Simulation summary

hexagonal magnesium diboride; BLYP; volume per atom: 9.8 Å³ per atom; vs experiment: volume = 9.68 Å³/atom (diffraction)
post-perovskite calcium iridate; r2SCANh; volume per atom: 11.2 Å³ per atom; vs experiment: volume = 11.29 Å³/atom (2 K, diffraction)
B1 dysprosium arsenide; revTPSS; volume per atom: 23.9 Å³ per atom; vs experiment: volume = 24.14 Å³/atom (diffraction)
orthorhombic Ni$_4$B$_3$; PBE+D3; volume per atom: 8.2 Å³ per atom; vs experiment: volume = 8.36 Å³/atom (diffraction)
GdFeO3-type barium zirconium sulfide; vdW-DF-cx; volume per atom: 24.4 Å³ per atom
cubic double perovskite strontium aluminum niobate; r2SCANh; volume per atom: 11.7 Å³ per atom
cubic MnV$_2$O$_4$; SCAN; volume per atom: 10.8 Å³ per atom; vs experiment: volume = 11.04 Å³/atom (diffraction)
hexagonal SrIn$_2$As$_2$ (#194); r2SCAN+D4; volume per atom: 28.2 Å³ per atom
chalcopyrite CuInSe2 (I-42d); r2SCAN+rVV10; volume per atom: 24.2 Å³ per atom; vs experiment: volume = 24.29 Å³/atom (diffraction)
2H-zinc sulfide; r²SCAN; volume per atom: 19.6 Å³ per atom; vs experiment: volume = 19.81 Å³/atom (diffraction)
hexagonal calcium zinc oxysulfide (#186); r2SCAN+rVV10; volume per atom: 17.1 Å³ per atom
vanadium aluminum carbide MAX phase (#194); revTPSS; volume per atom: 11.8 Å³ per atom
tetragonal RhSn$_2$ (#140); HSE06; volume per atom: 19.4 Å³ per atom; vs experiment: volume = 19.25 Å³/atom (diffraction)
tetragonal thallium gallium telluride (#140); LAK; volume per atom: 35.0 Å³ per atom; vs experiment: volume = 30.48 Å³/atom (diffraction)
ZrPt (Cmcm); LAK; volume per atom: 19.8 Å³ per atom; vs experiment: ZrPt (Pm-3m): volume = 18.13 Å³/atom (diffraction)
rock salt hafnium carbide; r2SCAN+D4; volume per atom: 12.4 Å³ per atom
hexagonal YAuGe (#186); revPBE+D3; volume per atom: 20.1 Å³ per atom; vs experiment: volume = 20.52 Å³/atom (diffraction)
rhombohedral scandium chloride (#148); HSE06; volume per atom: 30.5 Å³ per atom; vs experiment: volume = 26.11 Å³/atom (293 K, diffraction)
beta-beryllium iodide; PET-MAD (a learned potential that was trained on r2SCAN), at its own relaxed structure and not DFT's; volume per atom: 34.5 Å³ per atom; vs experiment: volume = 33.01 Å³/atom (diffraction)
Pd(IO3)2 (Pbca); SCAN; volume per atom: 14.9 Å³ per atom; vs experiment: volume = 14.76 Å³/atom (293 K, diffraction)
hcp zinc (#194); HSEsol; volume per atom: 14.6 Å³ per atom; vs experiment: volume = 15.21 Å³/atom (diffraction)
hexagonal Hf$_5$Sn$_3$ (#193); BEEF-vdW; volume per atom: 22.1 Å³ per atom; vs experiment: volume = 22.19 Å³/atom (diffraction)
orthorhombic barium nickel fluoride (#36); PBE; volume per atom: 15.2 Å³ per atom; vs experiment: volume = 14.59 Å³/atom (296 K, diffraction)
wurtz-stannite Cu$_2$MgSiS$_4$; vdW-DF-cx; volume per atom: 18.6 Å³ per atom; vs experiment: volume = 18.83 Å³/atom (293 K, diffraction)